DFT results

compound & symmetry & case & theory & remark & result & experiment \\
\hline
MgCdZn$_2$S$_4$ & I$\bar{4}$2m, No. 121 & under biaxial strain of +1.5% in the (001) plane & hybrid DFT (HSE06) & - & lattice parameter a 5.659 angstrom; c 11.07 angstrom; density ρ 3.708 g/cm3; average nearest-neighbour interatomic distance 2.406 angstrom; distance from sulfur to the closest atom in its first coordination shell 2.378 angstrom; longest S–neighbour distance in the first coordination sphere 2.539 angstrom & - \\
C$_{17}$H$_{15}$NO$_4$ & P1, No. 1 & under biaxial strain of -1% in the (001) plane & rVV10 & - & lattice parameter a 6.066 angstrom; b-axis length 7.499 angstrom; c 7.975 angstrom; density ρ 1.450 g/cm3; average nearest-neighbour interatomic distance 1.131 angstrom; distance from carbon to the closest atom in its first coordination shell 1.087 angstrom & C17H15NO4 (P1): a = 6.472, b = 7.728, c = 7.996 Å (single crystal, 293.15 K, single-crystal X-ray diffraction, on the paper's own axes) \\
CrFCl$_2$ & Immm, No. 71 & under biaxial strain of +2% in the (001) plane & r²SCAN+rVV10 & - & lattice parameter a 3.446 angstrom; b-axis length 3.911 angstrom; c 11.28 angstrom; density ρ 3.099 g/cm3; average nearest-neighbour interatomic distance 2.151 angstrom; distance from chromium to the closest atom in its first coordination shell 1.955 angstrom & - \\
Ti$_4$VGe$_3$ & I4/mcm, No. 140 & +1.2% uniaxial strain parallel to [110] & DFT (r2SCAN) & - & lattice parameter a 9.962 angstrom; c 4.995 angstrom; density ρ 6.168 g/cm3; average nearest-neighbour interatomic distance 2.585 angstrom; distance from germanium to the closest atom in its first coordination shell 2.498 angstrom; longest Ge–neighbour distance in the first coordination sphere 2.880 angstrom & - \\
GaAl$_4$BP$_6$ & Cm, No. 8 & +3% uniaxial strain parallel to [010] & DFT (r2SCAN) & - & lattice parameter a 19.43 angstrom; b-axis length 3.850 angstrom; c 6.164 angstrom; density ρ 2.697 g/cm3; average nearest-neighbour interatomic distance 2.245 angstrom; distance from phosphorus to the closest atom in its first coordination shell 1.986 angstrom & - \\
PbZn$_7$O$_8$ & P3m1, No. 156 & - & DFT (r2SCAN) & - & lattice parameter a 6.619 angstrom; c 5.384 angstrom; density ρ 6.444 g/cm3; average nearest-neighbour interatomic distance 1.996 angstrom & - \\
TiSnSe$_2$Te$_2$ & P2/m, No. 10 & - & rVV10 & - & lattice parameter a 6.230 angstrom; b-axis length 3.746 angstrom; c 7.239 angstrom; density ρ 5.699 g/cm3; average nearest-neighbour interatomic distance 2.725 angstrom; cell angle beta (conventional cell) 90.76 ° & - \\
Ti$_4$TaAl$_5$ & P4/mmm, No. 123 & under biaxial strain of -1.6% in the (001) plane & DFT (r2SCAN) & - & lattice parameter a 2.767 angstrom; c 20.74 angstrom; density ρ 5.304 g/cm3; average nearest-neighbour interatomic distance 2.767 angstrom; distance from tantalum to the closest atom in its first coordination shell 2.767 angstrom; longest Ta–neighbour distance in the first coordination sphere 2.884 angstrom & - \\
ordered YP$_{0.2}$As$_{0.8}$ & Immm, No. 71 & under biaxial strain of +2.4% in the (001) plane & DFT (r2SCAN) & - & lattice parameter a 4.196 angstrom; b-axis length 5.936 angstrom; c 20.22 angstrom; density ρ 5.112 g/cm3; average nearest-neighbour interatomic distance 2.905 angstrom; distance from phosphorus to the closest atom in its first coordination shell 2.878 angstrom & - \\
PtPdHgIn & Pmmm, No. 47 & - & DFT (r2SCAN) & doubtful & lattice parameter a 3.707 angstrom; b-axis length 4.330 angstrom; c 4.395 angstrom & - \\
SbBSe & R-3m & - & r²SCAN+rVV10 & - & lattice parameter a 3.478 angstrom; c 32.74 angstrom; density ρ 6.145 g/cm3; average nearest-neighbour interatomic distance 2.472 angstrom; distance from selenium to the closest atom in its first coordination shell 2.702 angstrom; longest Se–neighbour distance in the first coordination sphere 2.702 angstrom & - \\
C$_2$H$_6$Cd & P2$_1$/c, No. 14 & - & r²SCAN+D3(BJ) & - & lattice parameter a 3.823 angstrom; b-axis length 7.099 angstrom; c 7.549 angstrom; density ρ 2.590 g/cm3; average nearest-neighbour interatomic distance 1.207 angstrom; cell angle beta (conventional cell) 116.9 ° & a = 7.483 Å (single crystal, 150 K, single-crystal X-ray diffraction, on the paper's own axes) \\
In$_3$Al$_3$P$_5$Sb & P3m1, No. 156 & - & DFT (r2SCAN) & - & lattice parameter a 4.081 angstrom; c 20.24 angstrom; density ρ 3.995 g/cm3; average nearest-neighbour interatomic distance 2.467 angstrom; distance from aluminum to the closest atom in its first coordination shell 2.357 angstrom; longest Al–neighbour distance in the first coordination sphere 2.648 angstrom & - \\
ScPb2VO6 & P4/mmm & - & DFT (r2SCAN) & - & lattice parameter a 4.007 angstrom; c 7.876 angstrom; density ρ 7.960 g/cm3; average nearest-neighbour interatomic distance 2.087 angstrom & - \\
purple gold (AuAl$_2$) & - & under biaxial strain of +1% in the (111) plane & DFT (r2SCAN) & - & lattice parameter a 6.027 angstrom; density ρ 7.614 g/cm3; average nearest-neighbour interatomic distance 2.599 angstrom; distance from gold to the closest atom in its first coordination shell 2.599 angstrom; longest Au–neighbour distance in the first coordination sphere 2.613 angstrom; relative change in the (111) interplanar spacing -0.911 % & unstrained AuAl2 (C1, Fm-3m): density = 7.5 g/cm³; unstrained AuAl2 (face-centred cubic, Fm-3m): a = 6 Å \\
Sb$_6$S$_2$Te$_7$ & C2/m, No. 12 & - & r²SCAN+D3(BJ) & - & lattice parameter a 20.64 angstrom; b-axis length 4.198 angstrom; c 13.95 angstrom; density ρ 6.021 g/cm3; average nearest-neighbour interatomic distance 2.869 angstrom; cell angle beta (conventional cell) 129.6 ° & - \\
SrIr2In9 & P6/mmm & +2.4% biaxial strain in the (11-20) plane & DFT (r2SCAN) & - & lattice parameter a 9.053 angstrom; c 4.357 angstrom; density ρ 8.269 g/cm3; average nearest-neighbour interatomic distance 2.861 angstrom; distance from strontium to the closest atom in its first coordination shell 3.827 angstrom; longest Sr–neighbour distance in the first coordination sphere 4.527 angstrom & - \\
CsFeO$_2$ & Fd$\bar{3}$m, No. 227 & - & DFT (r2SCAN) & not the ground state & lattice parameter a 8.602 angstrom; density ρ 4.607 g/cm3; average nearest-neighbour interatomic distance 2.288 angstrom & - \\
delafossite PdCoO$_2$ & R$\bar{3}$m, No. 166 & -2% uniaxial strain parallel to [0001] & DFT (r2SCAN) & - & lattice parameter a 2.843 angstrom; c 17.40 angstrom; density ρ 8.072 g/cm3; average nearest-neighbour interatomic distance 1.908 angstrom; distance from palladium to the closest atom in its first coordination shell 1.969 angstrom; longest Pd–neighbour distance in the first coordination sphere 1.969 angstrom & unstrained PdCoO2 (delafossite, R-3m): a = 2.83, c = 17.743 Å \\
PdCoNiAuIn$_6$ & Pm, No. 6 & under biaxial strain of +1.5% in the (001) plane & DFT (r2SCAN) & - & lattice parameter a 5.578 angstrom; b-axis length 4.570 angstrom; c 7.704 angstrom; density ρ 9.385 g/cm3; average nearest-neighbour interatomic distance 2.718 angstrom; distance from indium to the closest atom in its first coordination shell 2.691 angstrom & - \\
Mo$_4$SSe$_3$Te$_4$ & Cm, No. 8 & - & r²SCAN+rVV10 & - & lattice parameter a 28.06 angstrom; b-axis length 3.408 angstrom; c 5.896 angstrom; density ρ 7.005 g/cm3; average nearest-neighbour interatomic distance 2.565 angstrom; cell angle beta (conventional cell) 102.1 ° & - \\
reidite (zirconium(IV) silicate) & - & - & hybrid DFT (HSE06) & - & lattice parameter a 4.730 angstrom; c 10.49 angstrom; density ρ 5.188 g/cm3; average nearest-neighbour interatomic distance 1.731 angstrom & a = 4.73, c = 10.48 Å (scheelite type), density = 5.19 g/cm³ (scheelite type) \\
C6H4F4Br2P2 & P-1 & at 3 GPa & HSE06+D3 & - & lattice parameter a 5.649 angstrom; b-axis length 6.159 angstrom; c 8.047 angstrom; density ρ 2.610 g/cm3; average nearest-neighbour interatomic distance 1.332 angstrom; distance from carbon to the closest atom in its first coordination shell 1.082 angstrom & - \\
K$_2$MnGeF$_6$ & R$\bar{3}$, No. 148 & parallel spin configuration & DFT (PBEsol) & - & lattice parameter a 6.053 angstrom; c 14.55 angstrom; density ρ 3.451 g/cm3; average nearest-neighbour interatomic distance 2.225 angstrom & - \\
PbTa$_5$C$_3$Ge$_3$ & P3m1, No. 156 & - & DFT (r2SCAN) & - & lattice parameter a 3.256 angstrom; c 23.85 angstrom; density ρ 10.36 g/cm3; average nearest-neighbour interatomic distance 2.282 angstrom & - \\
RhSn$_2$ & I4/mcm, No. 140 & under biaxial strain of -1% in the (110) plane & DFT (r2SCAN) & - & lattice parameter a 6.430 angstrom; c 5.671 angstrom; density ρ 9.644 g/cm3; average nearest-neighbour interatomic distance 2.792 angstrom; distance from tin to the closest atom in its first coordination shell 2.783 angstrom; longest Sn–neighbour distance in the first coordination sphere 3.519 angstrom & unstrained RhSn2 (CoGe2 type): density = 9.39 g/cm³ (low-temperature form); unstrained RhSn2 (CuAl2 type (C16), I4/mcm): a = 6.41, c = 5.65 Å \\
Sc$_3$SiS$_2$ & Immm, No. 71 & under biaxial strain of -1% in the (001) plane & DFT (r2SCAN) & - & lattice parameter a 3.702 angstrom; b-axis length 5.248 angstrom; c 11.39 angstrom; density ρ 3.409 g/cm3; average nearest-neighbour interatomic distance 2.624 angstrom; distance from sulfur to the closest atom in its first coordination shell 2.624 angstrom & - \\
AgSbSe & Pnma & -1.6% uniaxial strain along [001] & hybrid DFT (HSE06) & - & lattice parameter a 13.02 angstrom; b-axis length 4.354 angstrom; c 6.276 angstrom; density ρ 5.760 g/cm3; average nearest-neighbour interatomic distance 2.583 angstrom; distance from antimony to the closest atom in its first coordination shell 2.550 angstrom & - \\
LaMnSiN & P4/nmm & -2.4% uniaxial strain along [001] & DFT (PBEsol) & - & lattice parameter a 3.800 angstrom; c 8.354 angstrom; density ρ 6.495 g/cm3; average nearest-neighbour interatomic distance 2.066 angstrom; distance from silicon to the closest atom in its first coordination shell 1.770 angstrom; longest Si–neighbour distance in the first coordination sphere 1.770 angstrom & - \\
C$_4$H$_6$N$_2$S$_2$Sn & Pmmn, No. 59 & external pressure of 1 GPa & HSE06+D3 & - & lattice parameter a 7.560 angstrom; b-axis length 9.374 angstrom; c 5.553 angstrom; density ρ 2.236 g/cm3; average nearest-neighbour interatomic distance 1.245 angstrom; distance from sulfur to the closest atom in its first coordination shell 1.593 angstrom & C4H6N2S2Sn (Pmmn): a = 7.769, b = 9.654, c = 5.569 Å (174 K, diffraction, on the paper's own axes) \\
Na$_3$Li$_3$Zn$_2$NiO$_6$ & P31m, No. 157 & - & DFT (r2SCAN) & - & lattice parameter a 5.683 angstrom; c 5.721 angstrom; density ρ 3.894 g/cm3; average nearest-neighbour interatomic distance 2.034 angstrom & - \\
Cs$_4$Se$_2$TeS$_3$ & P1, No. 1 & ordered P1 structure with 75% unlike-atom pairs & hybrid DFT (HSE06) & - & lattice parameter a 6.997 angstrom; b-axis length 7.055 angstrom; c 8.516 angstrom; density ρ 3.837 g/cm3; average nearest-neighbour interatomic distance 2.804 angstrom & - \\